Calculated properties

According to HSEsol, YPd2Sn (Fm-3m) (at 10 GPa) has an electronic density of states near the Fermi level (within about 0.2 eV) of 0.390 states/eV per atom and an average v_F of 6.176 10⁵ m/s.
According to HSEsol, Sc3Sb2Se (Immm) has an electronic density of states near the Fermi level (within about 0.2 eV) of 0.280 states/eV per atom.
According to WC, YCu4Ag (F-43m) has an electronic density of states near the Fermi level (within about 0.2 eV) of 0.570 states/eV per atom.
According to r²SCAN, LaRu2GeP (I4mm) (-1% biaxial strain in the (001) plane) has an electronic density of states near the Fermi level (within about 0.2 eV) of 0.440 states/eV per atom, an E_strain of 3.451 meV/atom and an average in-plane normal stress (+ tensile, − compressive) of -3.027 GPa.
At the r2SCAN+D3(BJ)-ATM level, Ti3Ir2AgGaAl2 (Amm2) shows an electronic density of states near the Fermi level (within about 0.2 eV) of 0.451 states/eV per atom.
According to HISS, TaRh2B4 (Immm) (+1.5% axial strain in the [001] direction) has an electronic density of states near the Fermi level (within about 0.2 eV) of 0.166 states/eV per atom, an E_strain of 3.305 meV/atom and a uniaxial tensile stress (negative in compression) of 7.585 GPa.
According to MS1, ordered TiIn0.5Ga0.5 (P4/mmm) (at the lattice parameters of Ti2InAl) has an electronic density of states near the Fermi level (within about 0.2 eV) of 0.617 states/eV per atom and an average v_F of 3.802 10⁵ m/s.
According to OFR2, Ti2NbSi2 (P4/mbm) (+1.5% axial strain in the [110] direction) has an electronic density of states near the Fermi level (within about 0.2 eV) of 0.470 states/eV per atom, an E_strain of 2.812 meV/atom and a uniaxial tensile stress (negative in compression) of 4.060 GPa.
According to PBEsol, Mg3CuZn2 (P4/mmm) has an electronic density of states near the Fermi level (within about 0.2 eV) of 0.304 states/eV per atom, a ħω_p (directional average) of 8.333 eV, a Drude plasma frequency for light polarized in the basal plane of 8.291 eV, a c-axis unscreened plasma energy of 8.417 eV, a direction-averaged ρλ of 8.771 10⁻¹⁶ Ω m² and a basal-plane ρλ of 8.762 10⁻¹⁶ Ω m².
According to r2SCAN+SOC, MoTaAlC (P6_3mc) has an electronic density of states near the Fermi level (within about 0.2 eV) of 0.395 states/eV per atom.
According to N12, SrCuGe2Si (I4mm) has an electronic density of states near the Fermi level (within about 0.2 eV) of 0.218 states/eV per atom.
According to MVS, Mn3Pt (Pm-3m) (+3% equibiaxial strain in (110)) has an electronic density of states near the Fermi level (within about 0.2 eV) of 0.818 states/eV per atom, an average v_F of 3.358 10⁵ m/s, a spin polarisation of the electronic states near the Fermi level of -46.71 % and a largest atomic spin magnetic moment of 3.574 μB. In the lab, Mn3Pt (Pm-3m) shows an ordered moment of 3 μB (for Mn, give or take 0.3, at 77 K, by neutron diffraction, on a powder).
According to HSE06, Y2AsTe (R-3m) has an electronic density of states near the Fermi level (within about 0.2 eV) of 0.325 states/eV per atom and an average v_F of 7.025 10⁵ m/s.
According to PBEsol, ordered Ta2Ge0.5Si0.5 (I422) (at the lattice parameters of Hf4GeSi) has an electronic density of states near the Fermi level (within about 0.2 eV) of 0.627 states/eV per atom, a ħω_p (directional average) of 3.237 eV, a Drude plasma frequency for light polarized in the basal plane of 2.883 eV, a c-axis unscreened plasma energy of 3.848 eV, a direction-averaged ρλ of 17.92 10⁻¹⁶ Ω m² and a basal-plane ρλ of 20.93 10⁻¹⁶ Ω m².
According to HSE06, IrSiGe (Pmn2_1) has an electronic density of states near the Fermi level (within about 0.2 eV) of 0.258 states/eV per atom, a G_VRH of 90.27 GPa, a VRH Young's modulus of 230.0 GPa, a VRH Poisson's ratio of 0.274, a longitudinal acoustic velocity (polycrystalline average) of 5.372 km/s and a speed of sound (shear waves, polycrystal) of 2.996 km/s.
According to HSE06, MnPt5 (Cmmm) has an electronic density of states near the Fermi level (within about 0.2 eV) of 0.453 states/eV per atom, a spin polarisation of the electronic states near the Fermi level of 10.85 % and a largest atomic spin magnetic moment of 4.353 μB.
At the LAK level, HfSi (Cmcm) shows an electronic density of states near the Fermi level (within about 0.2 eV) of 0.244 states/eV per atom.
According to vdW-DF, TaMo5Ir2 (P-4m2) has an electronic density of states near the Fermi level (within about 0.2 eV) of 1.125 states/eV per atom.
At the v2-sregTM level, Nb4N5 (I4/m) (+0.75% axial strain in the [100] direction) shows an electronic density of states near the Fermi level (within about 0.2 eV) of 0.222 states/eV per atom.
At the HSE06 level, Hf2V3Mn (R-3m) shows an electronic density of states near the Fermi level (within about 0.2 eV) of 0.790 states/eV per atom, a G_VRH of 60.99 GPa, a VRH Young's modulus of 164.3 GPa, a second-order elastic constant C11 of 279.4 GPa, a second-order elastic constant C12 of 128.1 GPa and a second-order elastic constant C13 of 124.1 GPa.
At the SCAN level, Pt2Cu (I4/mmm) shows an electronic density of states near the Fermi level (within about 0.2 eV) of 1.130 states/eV per atom and an average v_F of 3.773 10⁵ m/s.
At the AM05 level, Zr3CuZn2 (P4/mmm) shows an electronic density of states near the Fermi level (within about 0.2 eV) of 0.840 states/eV per atom.
At the HSE06 level, NiCu2Zn (P4/mmm) shows an electronic density of states near the Fermi level (within about 0.2 eV) of 0.220 states/eV per atom and an average v_F of 8.504 10⁵ m/s.
According to HSE06, SrY2P (R-3m) (at the lattice parameters of CaY2P) has an electronic density of states near the Fermi level (within about 0.2 eV) of 0.820 states/eV per atom and an average v_F of 2.828 10⁵ m/s.
At the LDA (VWN) level, V2Se (P4/nmm) shows an electronic density of states near the Fermi level (within about 0.2 eV) of 0.857 states/eV per atom.
At the PBEsol level, MgRhZn (Amm2) (+3% (100) biaxial strain, out-of-plane dimension fixed) shows an electronic density of states near the Fermi level (within about 0.2 eV) of 0.266 states/eV per atom, an E_strain of 21.64 meV/atom and an average in-plane normal stress (+ tensile, − compressive) of 7.391 GPa.
According to r²SCAN, NbW7 (P4/mmm) (remark: doubtful) has an electronic density of states near the Fermi level (within about 0.2 eV) of 0.338 states/eV per atom.
At the LDA level, ScTiPtGa (P4mm) shows an electronic density of states near the Fermi level (within about 0.2 eV) of 0.904 states/eV per atom and an average v_F of 2.555 10⁵ m/s.
At the rVV10 level, Mo3S4Se2 (P3m1) (at the lattice parameters of Zr3S4Se2) (remark: doubtful: two programs disagree under rVV10) shows an electronic density of states near the Fermi level (within about 0.2 eV) of 0.763 states/eV per atom, a spin polarisation of the electronic states near the Fermi level of 89.37 % and a largest atomic spin magnetic moment of 1.716 μB.
According to rMS-RPBEl, YRu2GeSi (I4mm) (+3% (001) biaxial strain, out-of-plane dimension fixed) (remark: doubtful: the average over energy may be far from the value at the Fermi level itself, and can even change the other way) has an electronic density of states near the Fermi level (within about 0.2 eV) of 0.465 states/eV per atom.
According to rVV10, TaF4 (I4/mmm) (-1% biaxial strain in the (001) plane) has an electronic density of states near the Fermi level (within about 0.2 eV) of 0.598 states/eV per atom, an E_strain of 2.585 meV/atom and an average in-plane normal stress (+ tensile, − compressive) of -3.345 GPa.
According to HSEsol, YScAg2 (P4/mmm) (at the lattice parameters of YScCu2) has an electronic density of states near the Fermi level (within about 0.2 eV) of 0.472 states/eV per atom and an average v_F of 6.209 10⁵ m/s.